When Y₂Ir₃Sn₅ (space group Cmc2₁) is calculated with DFT (r2SCAN), the volume is 21 Å³ per atom.

Experiment gives SrCaSi (Pnma) a volume of 30.63 Å³/atom (diffraction). We ran DFT (r2SCAN) on SrCaSi (space group F4̄3m) and found that its volume is 34 Å³ per atom.

We ran r2SCAN+U on Ag2CuP4O12 (space group C2/c) and found that its volume is 13 Å³ per atom.

When Ba3Pt2In3 (space group Cmcm) is calculated with DFT (r2SCAN), the volume is 31 Å³ per atom.